{"compound": "Rb2GeBr4", "space_group": "I4/mmm", "method": "r²SCAN+rVV10", "V/N [Å³/atom]": 35.7}
{"compound": "Li2IrPt", "space_group": "R-3m", "method": "r²SCAN+rVV10", "current spin polarization (I_maj − I_min)/(I_maj + I_min) [%]": 0.0, "root-mean-square band velocity at E_F [10⁵ m/s]": 7.17, "smallest principal value of the plasma frequency tensor [eV]": 1.12, "ρλ [10⁻¹⁶ Ω m²]": 9.3, "resistivity × electron MFP, best axis [10⁻¹⁶ Ω m²]": 6.3, "(ρλ)_max (worst axis) [10⁻¹⁶ Ω m²]": 200.2}
{"compound": "tetragonal ScCu4P2", "space_group": "P4_2/mnm", "method": "a learned potential, Reuss's bound at 300 K, on a structure that the potential relaxed and DFT didn't", "Reuss-averaged bulk modulus B_R at room temperature (ML potential) [GPa]": 128.4}
{"compound": "cubic YScAl2", "space_group": "Fm-3m", "method": "phonons alone in PBEsol, at 300 K", "300 K mean free path of conduction electrons [nm]": 10.1}
{"compound": "MoTeSe", "space_group": "P-6m2", "method": "vdW-DF-cx", "formation energy per atom [eV per atom]": -0.45}
{"compound": "monoclinic RbNaZnTe2", "space_group": "C2/m", "method": "DD-r²SCANH with spin-orbit coupling", "E_g^dir − E_g (DD-r2SCANH) [eV]": 0.00}
{"compound": "CaAl2ThO6", "space_group": "Pmn21", "system": "temperature: 300", "method": "r2SCAN meta-GGA", "ratio of maximum to minimum directional lattice thermal conductivity at room temperature from the Boltzmann transport equation with the r2SCAN functional": 1.14, "off-diagonal share of the lattice thermal conductivity at room temperature from r2SCAN Boltzmann transport [%]": 12, "four-phonon contribution to the total scattering rate of heat-carrying phonons at room temperature (BTE, r2SCAN) [%]": 5}
{"compound": "monoclinic Tl2Cr2O7", "space_group": "C2/c", "method": "an optimally tuned hybrid with spin-orbit coupling", "calculated energy gap [eV]": 3.98}
{"compound": "tetragonal Fr2Ba2AsP", "space_group": "P4mm", "method": "r²SCAN+rVV10", "density ρ [g/cm³]": 5.24, "ΔE vs. competing phases [meV atom⁻¹]": 39}
{"compound": "rhombohedral Th3Pd4", "space_group": "R-3", "method": "r2SCAN meta-GGA", "formation energy per atom [eV per atom]": -0.82}
{"compound": "Ag7CuI5Br3", "space_group": "R3m", "method": "HSE06 hybrid DFT", "calculated energy gap [eV]": 2.26}
{"compound": "rhombohedral LiCu9Zn7Al2", "space_group": "R3m", "method": "GGA-PBEsol", "V/N [Å³/atom]": 12.4}
{"compound": "cubic Cs2CaGeCl6", "space_group": "Fm-3m", "method": "r²SCAN+rVV10", "calculated energy gap [eV]": 4.08}
{"compound": "CaMnCdP2", "space_group": "P3m1", "method": "r2SCAN meta-GGA", "maximum atomic magnetic moment μ_max [Bohr magnetons]": 4.10, "saturation magnetization [T]": 0.00, "energy by which FM order is favored over the best competing order [meV per magnetic atom]": -126}
{"compound": "rhombohedral AlRh(BO3)2", "space_group": "R-3", "method": "DD-r²SCANH with spin-orbit coupling", "E_g^dir − E_g (DD-r2SCANH) [eV]": 0.14}
{"compound": "monoclinic Li8GeO6", "space_group": "Cm", "method": "r2SCAN meta-GGA", "V/N [Å³/atom]": 9.4, "measured": "Li8GeO6 (P63cm): volume = 9.37 Å³/atom (diffraction)"}
{"compound": "tetragonal BaLa2S4", "space_group": "I-42d", "method": "r2SCAN meta-GGA", "density ρ [g/cm³]": 5.01, "ΔE vs. competing phases [meV atom⁻¹]": 21, "cohesive energy [eV per atom]": 5.59, "measured": "BaLa2S4 (Th3P4 type, I-43d): density = 5.09 g/cm³ (X-ray density)"}
{"compound": "rhombohedral Ti2Ta3", "space_group": "R-3m", "method": "r²SCAN+rVV10", "maximum atomic magnetic moment μ_max [Bohr magnetons]": 0.61, "saturation magnetization [T]": 0.00, "magnitude of the spin polarisation P at the Fermi energy [%]": 0.0, "energy by which FM order is favored over the best competing order [meV per magnetic atom]": -4}
{"compound": "cubic Cu3NbPdTe4", "space_group": "P-43m", "system": "temperature: 300, bands: hse06, carriers: electrons, doping: 19", "method": "strained cells' levels (r²SCAN, without spin-orbit coupling)", "conduction-band deformation potential [eV]": 2.2}
{"compound": "trigonal Li2BeO2", "space_group": "P-3m1", "system": "gap: HSE06, wavelength: 589, thickness: 500", "method": "an independent-particle absorption spectrum (r²SCAN+rVV10, shifted to HSE06's gap)", "Abbe number V_d": 63.9}
{"compound": "TlSbO3", "space_group": "Fd-3m", "method": "r2SCAN meta-GGA", "electron density-of-states effective mass [mₑ]": 0.26, "m*_e along the lightest axis [mₑ]": 0.27, "electron effective mass in the heaviest direction [mₑ]": 0.27, "interband spacing to the next-higher band at the electron band edge [eV]": 0.75, "hole density-of-states effective mass [mₑ]": 11.72, "m_h* along the lightest direction [mₑ]": 2.46}
{"compound": "orthorhombic La2WO6", "space_group": "Ccce", "method": "HSE06 hybrid DFT", "calculated minimum direct band gap [eV]": 4.72}
{"compound": "trigonal KGeIO6", "space_group": "P312", "method": "G0W0 with spin-orbit coupling", "calculated energy gap [eV]": 5.71}
{"compound": "CsBiMo2O8", "space_group": "Pccm", "method": "r2SCAN meta-GGA", "electron density-of-states effective mass [mₑ]": 4.83, "m*_e along the lightest axis [mₑ]": 0.48, "interband spacing to the next-higher band at the electron band edge [eV]": 0.33, "hole density-of-states effective mass [mₑ]": 1.92, "m_h* along the lightest direction [mₑ]": 0.49, "separation ΔE between the top valence band and the next lower band at the hole band edge [eV]": 0.60}
{"compound": "orthorhombic TaO2I", "space_group": "Cmcm", "method": "vdW-DF-cx", "density ρ [g/cm³]": 7.43}
{"compound": "tetragonal KNbSiO5", "space_group": "P4_1", "method": "r2SCAN meta-GGA", "V/N [Å³/atom]": 15.0}
{"compound": "trigonal SrMg5Sb4", "space_group": "P-3m1", "method": "HSE06 hybrid DFT", "calculated minimum direct band gap [eV]": 1.84}
{"compound": "trigonal BaCu2S2", "space_group": "P-3m1", "method": "r2SCAN meta-GGA", "formation energy per atom [eV per atom]": -1.04}
{"compound": "hexagonal Nb2Ni3Ge", "space_group": "P6_3/mmc", "system": "element: Ge", "method": "r2SCAN meta-GGA", "mean Ge 3d5/2 core-level shift due to screening [eV]": -0.29}
{"compound": "trigonal Ti4GaN2H", "space_group": "P3m1", "method": "linear response in PBEsol", "λ": 0.30}
{"compound": "A15 Zr3Sn", "space_group": "Pm-3n", "method": "r²SCAN, from the Fermi surface", "mean free-carrier plasma frequency ω_pl [eV]": 3.61}
{"compound": "NaMgP", "space_group": "P-62m", "method": "r2SCAN meta-GGA", "density ρ [g/cm³]": 2.19, "cohesive energy [eV per atom]": 2.71}